First-principles data

Sn<sub>2</sub>Ge<sub>3</sub>Se<sub>2</sub>Te<sub>3</sub> (C2/m)
functional: HSE06
calculated direct band gap: 0.356 eV

Ga<sub>3</sub>B<sub>2</sub>P<sub>2</sub>Sb<sub>3</sub> (I-4m2)
functional: rMS-RPBEl
electronic DOS in a window of about ±0.2 eV centered on the Fermi energy: 0.065 states/eV per atom

Y4Au3Zn (P4/mmm)
functional: r²SCAN
cell volume per atom: 22.9 A^3/atom

Au3NbS2Se2 (Cmm2)
functional: PET-OMat-S (machine-learned potential)
G<sub>Hill</sub>: 16.15 GPa
E<sub>VRH</sub>: 41.76 GPa
Poisson's ratio from the Hill-averaged bulk and shear moduli: 0.293
speed of sound (longitudinal, polycrystalline): 2.867 km s⁻¹
polycrystalline transverse sound velocity: 1.551 km s⁻¹
elastic Debye temperature θ<sub>D</sub>: 169.7 K

Fe3PtNi2 (Cmmm), +3.6% shear strain between [001] and [100]
functional: SevenNet-l3i5 (machine-learned potential)
total energy per atom referenced to zero strain: 3.371 meV atom⁻¹
tangential stress: 2.449 GPa

Np<sub>2</sub>Rh<sub>2</sub>Sn (P4/mbm)
functional: HSE06
magnetic moment per atom: 1.49 Bohr magnetons per atom

MnPdN<sub>2</sub> (I-42d)
functional: PBEsol
electronic DOS in a window of about ±0.2 eV centered on the Fermi energy: 0.747 states/eV per atom

Ir<sub>4</sub>Cu<sub>3</sub>Al (I4/mmm)
functional: PBEsol
formation energy: -0.02 eV/atom

scandium oxyfluoride (R-3m)
functional: SevenNet-0 (machine-learned potential)
cell volume per atom: 11.2 A^3/atom
experiment: ScOF (P21/c): volume = 11.46 Å³/atom (diffraction)

scheelite yttrium niobate, (001) in-plane biaxial strain of -2%
functional: r²SCAN
cell volume per atom: 12.0 A^3/atom
experiment: unstrained YNbO4 (C2/c): volume = 12.22 Å³/atom (diffraction)

KYIn<sub>2</sub>Cl<sub>6</sub> (R3), R3 ordered phase, 70% dissimilar pairs
functional: HSE06
remark: doubtful: it relaxed to a cell whose proportions differ from the given one's by over 8%
calculated E<sub>gap</sub>: 4.59 eV

CoPtAl<sub>2</sub> (P2<sub>1</sub>), under uniaxial strain of -0.75% in the [100] direction
functional: PBEsol
magnetic moment per atom: 0.14 Bohr magnetons per atom

NbAu<sub>2</sub> (P6/mmm)
functional: HSE06
electronic DOS in a window of about ±0.2 eV centered on the Fermi energy: 0.207 states/eV per atom
avg. Fermi velocity v<sub>F</sub>: 8.692 10⁵ m/s

AlIn3Se4 (P1), P1 order with 50% unlike pairs
functional: HSE06+D3
total-energy difference E − E(ordered Cm): -9.129 meV atom⁻¹

PbGe<sub>2</sub>Cl<sub>6</sub> (C2/m), under uniaxial strain of -2% in the [100] direction
functional: PBE0
calculated direct band gap: 4.422 eV

Cd3SbI3 (Pm)
functional: B3LYP
calculated direct band gap: 1.913 eV

Mn2IrNi3Ga2 (P-4m2)
functional: BEEF-vdW
electronic DOS in a window of about ±0.2 eV centered on the Fermi energy: 0.498 states/eV per atom
spin polarization P close to the Fermi level: -9.51 %
largest on-site spin moment: 3.442 μB

SrFeSn2Ge (I4mm)
functional: PET-OMat-S (machine-learned potential)
softest optical mode frequency at q = 0 (negative if unstable): 72.51 cm-1

Ta<sub>6</sub>Nb<sub>6</sub>PdPt<sub>3</sub> (R3)
functional: r²SCAN
cell length a: 7.308 angstrom
length of lattice vector c: 17.93 angstrom
ρ: 14.02 g/cm3
average nearest-neighbor distance ⟨d<sub>NN</sub>⟩: 2.651 angstrom

Ag<sub>3</sub>AuS<sub>6</sub> (P1)
functional: PBEsol+D3(BJ)
remark: doubtful: it includes the strain energy of another functional's geometry
formation energy: 0.07 eV/atom

scandium arsenide (P6<sub>3</sub>/mmc)
functional: RPA@r2SCAN
formation energy: -1.42 eV/atom
experiment: ScAs (NaCl structure, Fm-3m): formation enthalpy = -65.2 kcal/mol

Pb<sub>6</sub>SSe<sub>4</sub>Te (Cm), under 4.5 GPa
functional: r²SCAN
cell volume per atom: 27.7 A^3/atom

RbCuC2 (P4/mmm)
functional: HSE06
calculated E<sub>gap</sub>: 3.17 eV

In<sub>2</sub>GaS (Cmcm), (010) in-plane biaxial strain of -3%
functional: r²SCAN
cell length a: 4.020 angstrom
b: 22.18 angstrom
length of lattice vector c: 3.919 angstrom
ρ: 6.301 g/cm3
average nearest-neighbor distance ⟨d<sub>NN</sub>⟩: 2.754 angstrom
minimum first-shell distance around S: 2.688 angstrom